Calculated properties

When NbMo3N4 (No. 187) is calculated with r2SCAN, the mean atomic volume is 10.2 Å³/atom.
When LaBiAl2O6 (No. 121) is calculated with PBEsol, the mean atomic volume is 10.7 Å³/atom.
We ran MACE-MPA-0 (machine-learned potential) on ordered Mg0.5Cd0.5S (No. 122) and found that its mean atomic volume is 24.6 Å³/atom.
When WMoCo6 (P-6m2) (at 10 GPa) is calculated with EAM (force field), the mean atomic volume is 11.6 Å³/atom.
When NaCl-type LaO is calculated with PBE, the mean atomic volume is 17.2 Å³/atom.
When HfVN2 (No. 123) (spins alternating (100) planes) is calculated with PBEsol, the mean atomic volume is 10.2 Å³/atom.
When rock-salt LiBr is calculated with SevenNet-0 (machine-learned potential), the mean atomic volume is 21.2 Å³/atom. When it is measured, the volume is 20.81 Å³/atom (diffraction).
When rutile SnO2 (+2% uniaxial strain along [100]) is calculated with PBEsol, the mean atomic volume is 12.3 Å³/atom. In experiments on unstrained SnO2 (P42/mnm), the volume is 11.91 Å³/atom (diffraction).
When HfSi3C3Sn (No. 8) is calculated with PBEsol, the mean atomic volume is 13.7 Å³/atom.
When Ti3VSi4 (No. 6) is calculated with r2SCAN, the mean atomic volume is 14.3 Å³/atom.
When ZrSiC2 (P3m1) (P3m1 order with 12% unlike pairs) is calculated with PET-OMat-S+D3(BJ) (machine-learned potential), the mean atomic volume is 13.2 Å³/atom.
When NbWMo2Se8 (No. 187) (+0.75% uniaxial strain along [1-100]) is calculated with GFN1-xTB (tight binding) (remark: doubtful: it relaxed to a cell whose proportions differ from the given one's by over 8%), the mean atomic volume is 19.1 Å³/atom.